First-principles data

HSE06 predicts that a (100) slab of LaInOSe₂ (#129) (4.1 Å film) has a computed min. direct gap of 2.719 eV.
r2SCAN predicts that a (101̄0) slab of Sc₂S₃ (#167) (3.7 Å film) has a computed min. direct gap of 2.878 eV. As measured, Sc2S3 (Fddd) has an optical gap of 2.53 eV (at an unstated temperature, by diffuse reflectance, on a powder).
HSE06 predicts that a (100) slab of Si₃Ge₂Sn (#119) (8.0 Å film, hydrogen-capped) has a computed min. direct gap of 1.338 eV and an excess energy per unit surface area vs. the bulk and free H₂ molecules of 0.177 J/m^2.
PBEsol gives the (010) surface of Sc4N2Se3 (C2/m) (3.7 Å film) a computed min. direct gap of 2.554 eV.
HSE06 gives the (010) surface of In2AlP3 (Cmc21) (10.5 Å film) a computed min. direct gap of 2.129 eV.
HISS predicts that a (010) slab of ordered In₀.₅Al₀.₅Se (#9) (4.3 Å film) has a computed min. direct gap of 2.430 eV.
SCAN gives a (112̄0) slab of TlCdSbCl₆ (#149) (10.2 Å film) a computed min. direct gap of 3.610 eV.
evGW0@r2SCAN gives hexagonal LaH₃O₃ a computed min. direct gap of 6.062 eV.
HSE06+D3 predicts that TaMoReSe₆ (#8) has a computed min. direct gap of 1.445 eV.
HSE06 gives a thin film exposing the (110) face of Ba₂AuP (about 8 Å thick (on the ordered crystal's own axes), with As for the outermost P) a computed min. direct gap of 0.681 eV.
PBEsol predicts that a (112̄0) slab of BaZnSi (#194) (4.3 Å film) has a computed min. direct gap of 0.509 eV.
HSE06 predicts that SrCaMgAsSb (#36) has a computed min. direct gap of 1.724 eV.
HSE06 predicts that a (112̄0) slab of ordered Ba₀.₅Sr₀.₅Se₀.₅Te₀.₅ (#160) (9.3 Å film) has a computed min. direct gap of 2.643 eV.
r2SCAN+D3(BJ) gives a (101̄1) slab of SrAs₂O₆ (#193) (5.9 Å film) a computed min. direct gap of 3.829 eV.
HSE06 gives Na₃ScBr₆ (#163) a computed min. direct gap of 4.907 eV.
BLYP gives a (110) slab of Ba₂CaTeO₆ (#225) (11.8 Å film) a computed min. direct gap of 2.437 eV.
rVV10 gives LiMgCl2Br (P21/m) a computed min. direct gap of 4.648 eV.
HISS gives a (010) slab of CdSnZnO₃ (#11) (4.4 Å film) (remark: doubtful) a computed min. direct gap of 3.314 eV.
rMS-RPBEl gives a (110) slab of ordered InP₀.₅Sb₀.₅ (#122) (6.6 Å film) a computed min. direct gap of 0.787 eV.
SOGGA gives a (001) slab of AlSb (#136) (10.9 Å film) a computed min. direct gap of 1.045 eV. As measured, bulk AlSb (phase not stated) has a smallest direct gap of 2.2 eV (77 K).
PBEsol gives a (010) slab of SrLaAuSTe₂ (#63) (21.6 Å film) a computed min. direct gap of 0.578 eV.
LDA gives BaGaAlTe₄ (#125) a computed min. direct gap of 1.043 eV.
HSE06 predicts that the (100) surface of MgZn4Se4Te (Imm2) (8.2 Å film) has a computed min. direct gap of 2.573 eV.
r2SCAN predicts that a (010) slab of Sr₂SbSnP (#11) (13.2 Å film) has a computed min. direct gap of 0.590 eV.
TASK gives a 2D sheet of ordered In₀.₂₅Ga₀.₇₅Se₀.₇₅S₀.₂₅ (#6) (2 layers) a computed min. direct gap of 2.602 eV.
HSEsol predicts that the (100) surface of Mg2AgAlSe4 (I-42m) (11.9 Å film) has a computed min. direct gap of 2.130 eV.
HSE06+D3 predicts that ZrSnS₂Se₂ (#12) has a computed min. direct gap of 1.362 eV.
vdW-DF-cx gives a (101̄1) slab of LaBiO₃ (#148) (10.2 Å film) a computed min. direct gap of 2.392 eV.
GW (G0W0@r2SCAN) predicts that ordered Sn₀.₂Ge₀.₈S₀.₂Se₀.₈ (#160) has a computed min. direct gap of 0.474 eV.
PBEsol predicts that a (112̄0) slab of TlCdInBr₆ (#149) (14.0 Å film) has a computed min. direct gap of 2.633 eV.
LDA gives a sheet of CaPb2Br6 (C2/m) (1 layer) a computed min. direct gap of 3.124 eV.
HSE06 predicts that a (010) slab of Ba₂HgAsSb (#11) (9.4 Å film) has a computed min. direct gap of 1.473 eV.